{"formula": "RbCr5Te6Se2", "sg": "C2/m, #12", "xc": "r2SCAN", "magnetic moment [μB per atom]": 1.07}
{"formula": "LuCo6Ge6", "sg": "P6/mmm, #191", "xc": "r2SCAN", "density [g/cm³]": 9.46, "energy above competing phases [meV/atom]": 55, "cohesive energy [eV/atom]": 4.51, "states at Fermi level [per eV per atom]": 0.34}
{"formula": "AgCaF5", "sg": "P-1, #2", "xc": "r2SCAN", "calculated least direct gap [eV]": 2.08}
{"formula": "Ca2CoO4", "sg": "I4/mmm, #139", "xc": "r2SCAN", "formation energy [eV per atom]": -2.33}
{"formula": "TlLuTeSe", "sg": "R3m, #160", "xc": "r²SCAN+rVV10", "formation energy [eV per atom]": -1.34}
{"formula": "nickel(II) bromide (NiBr2)", "sg": "R-3m, #166", "xc": "PBE", "volume [Å³ per atom]": 27.8, "measured": "volume 24.21 Å³/atom (diffraction)"}
{"formula": "PbGaIO6", "sg": "P312", "xc": "r²SCANh", "calculated band gap [eV]": 3.21}
{"formula": "NaLi2WO3F3", "sg": "P21/m, #11", "xc": "r²SCAN+rVV10", "bulk modulus [GPa]": 58}
{"formula": "Ag2MgO3", "sg": "I-4m2, #119", "xc": "r2SCAN", "magnetic moment [μB per atom]": 0.00}
{"formula": "calcium ferrite-type NaAlGeO4", "xc": "r2SCAN", "formation energy [eV per atom]": -2.38}
{"formula": "Ba2MgMoO6", "sg": "Fm-3m", "xc": "G0W0 from r²SCAN", "excess of the least direct gap over the band gap by G0W0 from r2SCAN [eV]": 0.06}
{"formula": "CrTi2O5", "sg": "C2/m, #12", "xc": "r²SCAN+U", "volume [Å³ per atom]": 11.4, "measured": "CrTi2O5 (C2/c): volume 10.37 Å³/atom (diffraction)"}